DFT results

When Sc₃Si₂N₃O₄ in I-4m2 (at 7.5 GPa) is calculated with r2SCAN, the change in volume is -2.773 %.
We ran PBE+U on CsGdGeS4 in P212121 and found that its largest spin moment on one atom is 6.870 μB.
We ran AM05 on cubic barium zirconium oxide in Pm-3m (+3% biaxial strain in the (001) plane, other dimensions held) (remark: doubtful) and found that its hole mass (harmonic mean over directions) is 1.259 m_e.
When Ti4Pt3NiGe4 in R3m is calculated with r2SCAN, the lattice constant a is 4.154 Å, the lattice constant c is 40.73 Å, the density is 9.216 g/cm³, the mean distance to the nearest neighbour is 2.512 Å, the shortest distance from Ni to its first shell of neighbours is 2.407 Å and the longest distance from Ni to its first shell of neighbours is 2.515 Å.
We ran PBE on Sc₃AlO₆ in Cm and found that its mean electron effective mass is 1.63 electron masses.
We ran PET-MAD-S 1.6+D3(BJ) (machine-learned potential) on In7P3Sb4 in R3m and found that its formation energy is -0.22 eV per atom.
We ran LDA on NbMoN2 in Pmm2 and found that its volume is 10.1 Å³ per atom.
When spinel nickel orthogermanate (+0.75% biaxial strain in the (001) plane) is calculated with CHGNet 0.3.0 (machine-learned potential), the volume is 10.4 Å³ per atom.
When Ga₄Al₄NP₇ in Cm is calculated with LDA (remark: doubtful: the gap is so narrow that the bands may be inverted), the hole mass (harmonic mean over directions) is 0.244 m_e.
When NaHgHBr2 in Pmmm (at 5 GPa) is calculated with PBE, the lattice constant a is 3.582 Å, the lattice constant b is 3.694 Å, the lattice constant c is 7.892 Å, the density is 6.112 g/cm³, the mean distance to the nearest neighbour is 2.504 Å and the mean distance from the Hg site to its 2 nearest neighbours is 1.791 Å.
We ran PBEsol on ordered W₀.₅Mo₀.₅O₃ in P2₁ (+1.12% shear strain between [100] and [010]) and found that its computed smallest direct gap is 1.333 eV.
When ordered ZnSn₀.₅Si₀.₅O₃ in R3 (+1% biaxial strain in the (11-20) plane) is calculated with PBEsol, the mean electron effective mass is 0.24 electron masses.
When scandium(III) phosphate in I-4 (+1.6% biaxial strain in the (001) plane) is calculated with r2SCAN (remark: doubtful), the hole mass (harmonic mean over directions) is 2.041 m_e.
We ran r2SCAN on hcp Ru in P63/mmc and found that its bulk modulus is 340 GPa. Experiment gives it a bulk modulus of 319.1 GPa (hcp, powder, 300 K, XRD compression curve to 151 GPa).
When GdNi in Cmcm (-1.2% uniaxial strain along [001]) is calculated with PBE, the longest distance from Gd to its first shell of neighbours is 3.021 Å and the mean transverse strain is 0.533 %.
When Ir₄ZnAlB₄ in C2/m is calculated with PBE, the density of states within about 0.2 eV of the Fermi level is 0.213 states/eV per atom.
When Sc₃InAl₂N₆ in P4mm (+1.6% biaxial strain in the (001) plane, other dimensions held) is calculated with PBE0, the computed band gap is 2.28 eV.
When Nb₄C₂PS in P-6m2 (+1.2% biaxial strain in the (0001) plane) is calculated with PBE, the lattice constant a is 3.342 Å, the lattice constant c is 11.51 Å, the density is 6.841 g/cm³, the mean distance to the nearest neighbour is 2.321 Å, the shortest distance from S to its first shell of neighbours is 2.635 Å and the longest distance from S to its first shell of neighbours is 2.635 Å.
When InB₂Sb₃ in P3m1 is calculated with rev-vdW-DF2, the density of states within about 0.4 eV of the Fermi level is 0.365 states/eV per atom.
When GaAlNP in P3m1 (-3% biaxial strain in the (0001) plane) is calculated with LDA, the lowest optical phonon at the zone centre (negative if imaginary) is 63.52 cm⁻¹.
We ran PET-MAD-S 1.6 (machine-learned potential) on Nb₃Mo₅N₈ in Cm and found that its formation energy is -0.80 eV per atom.
We ran r2SCAN on La₂SSe₂ in P-6m2 (-1% biaxial strain in the (10-10) plane) and found that its computed smallest direct gap is 1.845 eV.
When TiSiC2 in P3m1 (+0.8% biaxial strain in the (11-20) plane) is calculated with HSE06, the computed smallest direct gap is 1.693 eV.
When a two-dimensional crystal of ordered In₀.₅Ga₀.₅Te is calculated with r2SCAN (remark: doubtful), the mean electron effective mass is 0.14 electron masses.